Ga1 P1, (110) surface, t_film = 11.7 Å by HSE06@PBE => calculated band gap 1.9 eV; vs observed: bulk Ga1 P1 (F-43m): band gap = 2.26 eV (approximate)
N2 O1 Si2 in Cmc2₁, (110) surface, t_film = 18.9 Å by HSE06@PBE => calculated band gap 5.2 eV
Ga2 Ge1 O7 Si1 in Cm by r2SCAN+D3(BJ) => calculated band gap 3.6 eV
Ag1 Au5 Li2 in C222 by DFT-PBE => calculated band gap 0.0 eV
In2 Se1 Te1, 2D slab by DFT-HSE06 => calculated band gap 2.1 eV
YAlO3 in R-3c, (11-20) surface, 10.6 Å film by PBE0@PBE => calculated band gap 6.4 eV
Cd1 Hg1 S3 Zn1 in P3m1, (112̄0) surface, t_film = 8.0 Å by HSE06@PBE => calculated band gap 2.4 eV
C40 TaSi2 in P6422, (0001) surface, 11.0 Å film by DFT-PBEsol => calculated band gap 0.0 eV; vs observed: bulk TaSi2 (P6422): band gap = 0 eV (a metal, no gap)
Ga3 S1 Se2, 2D slab by DFT-PBE => calculated band gap 2.0 eV
LiTiO2, (001) film, about 8 Å thick, with Ni for the outermost Ti by DFT-PBEsol => calculated band gap 0.0 eV
fluorite-type CoSi₂ in Fm3̄m, (111) surface, t_film = 9.3 Å by rVV10 => calculated band gap 0.0 eV
Ge2 Hf3 O16 Si1 Sn2 in Pmm2 by DFT-HSE06 => calculated band gap 3.6 eV
t-HfO₂ by r2SCAN+D3(BJ)-ATM => calculated band gap 5.3 eV; vs observed: HfO2 (phase not stated): band gap = 6.0 eV (gate dielectric)
O4 Rh1 Ta1 in I4₁md, (110) surface, t_film = 7.1 Å by DFT-PBEsol => calculated band gap 0.3 eV
N1 W1 in P6₃mc, (101̄0) surface, t_film = 10.0 Å by AM05 => calculated band gap 0.0 eV
AgAuHg2Te2I2 in Pmc21 by r2SCAN0 => calculated band gap 2.2 eV
rutile-type SiO₂, (100) surface, t_film = 4.2 Å by DFT-PBEsol => calculated band gap 4.6 eV; vs observed: bulk SiO2 (P42/mnm): optical gap = 8.75 eV (single crystal, 290 K, optical absorption threshold)
Cl6 Mn1 Sn1 in R3, 2D slab, 1L nanosheet by DFT-PBE => calculated band gap 1.2 eV
Mo5 W2 in C2/m, (001) surface, t_film = 15.5 Å by DFT-PBE => calculated band gap 0.0 eV
Pt3 Ta1 in Pmmn, (100) surface, t_film = 6.8 Å by DFT-PBEsol => calculated band gap 0.0 eV
α-quartz GeO₂ in P3₁21 by HSEsol => calculated band gap 4.8 eV; vs observed: band gap = 6.6 eV (hexagonal, quartz type)
Ag1 Br5 Cl1 In1 Rb2 in I4mm by DFT-PBEsol (remark: doubtful: the gap is so narrow that the bands may be crossed or inverted) => calculated band gap 0.1 eV
GeSnO4 in Cmmm, (010) surface, 13.1 Å film by HSE06@PBE => calculated band gap 2.5 eV
In2GaN3 in I-4m2, (100) surface, 5.2 Å film by SCAN => calculated band gap 0.6 eV
diaspore (HAlO₂), (110) surface, t_film = 4.1 Å by DFT-HSE06 => calculated band gap 5.6 eV
Cd1 Se1, thin (110)-oriented layer, ~9 Å thick, outermost Se replaced by Te by PW91 => calculated band gap 1.4 eV
MgZnSSe in P3m1, (11-20) surface, 10.1 Å film by HSE06@PBE => calculated band gap 3.4 eV
Ge1 Pt2 Si1 in Pmma by DFT-PBE => calculated band gap 0.0 eV
2H-MoTe₂, 2D slab, 4 monolayers by r2SCAN+rVV10 => calculated band gap 1.0 eV; vs observed: MoTe2 (P63/mmc): optical gap = 1.1 eV (monolayer, direct)
GeAsSe in Pnna, sheet, 2 layers by HSE06@PBE => calculated band gap 2.4 eV
Hf1 O4 Sn1 in C2/m by DFT-PBE => calculated band gap 2.6 eV
Mg3 S3 Te1 Zn1 in Amm2 by PBE0@PBE => calculated band gap 3.2 eV